{"compound": "orthorhombic PdNi2B", "space_group": "Cmcm", "method": "GGA-PBEsol", "N(E) within ~0.2 eV of EF [states/eV per atom]": 0.632}
{"compound": "orthorhombic Cu2CdSnTe4", "space_group": "Aem2", "method": "LDA", "remark": "doubtful: it includes the strain energy of another functional's geometry", "ΔEf [eV/atom]": -0.09}
{"compound": "triclinic C10H2F4O2S", "space_group": "P-1", "method": "r²SCAN+D4", "volume [Å³/atom]": 11.6, "measured": "volume = 11.88 Å³/atom (120 K, diffraction)"}
{"compound": "CsSrBi", "space_group": "P4/nmm", "system": "at 3 GPa", "method": "SG4", "volume [Å³/atom]": 41.9}